{"formula": "In2IrBa", "sg": "R3m, No. 160", "xc": "DFT-PBEsol", "remark": "without LO-TO splitting", "highest Γ-point phonon frequency [1/cm]": 170}
{"formula": "CdCa2As2", "sg": "Cmc21, No. 36", "case": "(100)-oriented surface, 8.6 Å film", "experiment": "bulk CdCa2As2 (Cmc21): band gap 1.0 eV (UV/vis absorption)", "xc": "GAM", "calculated band gap [eV]": 0.44}
{"formula": "CrMoAs3P", "sg": "Cm, No. 8", "xc": "DFT (LDA)", "remark": "doubtful: it includes the strain energy of another functional's geometry", "mixing enthalpy with respect to Cm MoCrAs4 and Cm MoCrP4 [meV per atom]": -4.463}
{"formula": "AuPd2Se3", "sg": "P-3m1, No. 164", "case": "point defect Sb(Au), 1 in 6", "xc": "DFT (r2SCAN)", "mean density of states in a window of roughly ±0.4 eV centred on E_F [states/eV per atom]": 0.247}
{"formula": "H4MnAs3NS6", "sg": "R3, No. 146", "experiment": "band gap 2.08 eV (optical absorption edge)", "xc": "r2SCAN+rVV10", "calculated width of the largest electronic gap close to E_F [eV]": 1.908, "calculated energy separation between the highest filled and lowest empty states [eV]": 1.908}
{"formula": "InAu12Pd3", "sg": "P4/mmm, No. 123", "case": "point defect Zn(Pd) (site 1 of 2), 1 in 6", "xc": "DFT (r2SCAN)", "mean density of states in a window of roughly ±0.4 eV centred on E_F [states/eV per atom]": 0.319}
{"formula": "B-niobium pentoxide", "sg": "C2/c, No. 15", "case": "point defect Ge(Nb), 1 in 8", "experiment": "Nb2O5 (phase not stated): band gap 3.4 eV (n-type)", "xc": "TPSSh", "remark": "doubtful", "calculated width of the largest electronic gap close to E_F [eV]": 1.944}
{"formula": "In2HfSiO7", "sg": "Cm", "case": "(010) surface, 4.4 Å film", "xc": "DFT (r2SCAN)", "calculated E_g^dir [eV]": 2.628}
{"formula": "InAu5Mn", "sg": "P4/mmm, No. 123", "case": "point defect Sn(In), 1 in 4", "xc": "DFT-PBEsol", "mean density of states in a window of roughly ±0.4 eV centred on E_F [states/eV per atom]": 0.442, "spin polarisation near the Fermi level [%]": -23.24, "net μ_spin per cell [μ_B]": 17.46, "maximum site-projected spin moment [μ_B]": 4.117}
{"formula": "Pd9TiY2", "sg": "P4/mmm, No. 123", "case": "neutral point defect V(Pd) (site 2 of 4), 24-atom cell, from the pure elements", "xc": "DFT-PBEsol", "formation energy [eV]": 1.62}
{"formula": "ordered Hg0.8Zn0.2S", "sg": "I-4m2, No. 119", "case": "(100)-oriented surface, 6.1 Å film", "xc": "DFT (r2SCAN)", "remark": "doubtful: it includes the strain energy of another functional's geometry", "surface energy γ [J/m²]": 0.32}
{"formula": "VPd3", "sg": "Pm-3m", "case": "Ag substituting for V, 1 in 8", "xc": "DFT-PBEsol", "remark": "doubtful", "mean density of states in a window of roughly ±0.4 eV centred on E_F [states/eV per atom]": 0.909, "spin polarisation near the Fermi level [%]": 20.17, "net μ_spin per cell [μ_B]": 2.575, "maximum site-projected spin moment [μ_B]": 1.394}
{"formula": "AlAu2Y3", "sg": "P4/mmm, No. 123", "case": "neutral point defect B(i), 24-atom cell", "xc": "HSE12", "mean density of states in a window of roughly ±0.4 eV centred on E_F [states/eV per atom]": 0.408}
{"formula": "HgInPSe", "sg": "R3m", "case": "(11-20) surface, 6.3 Å film", "xc": "DFT-PBEsol", "calculated band gap [eV]": 1.03}
{"formula": "SrMg2Bi2", "sg": "C2/m", "xc": "hybrid DFT (HSE06)", "remark": "doubtful: it includes the strain energy of another functional's geometry", "formation energy [eV/atom]": -0.64}
{"formula": "SbSe2", "sg": "R-3m, No. 166", "xc": "HSE06+D3(BJ)", "remark": "doubtful: it includes the strain energy of another functional's geometry", "formation energy [eV/atom]": -0.13}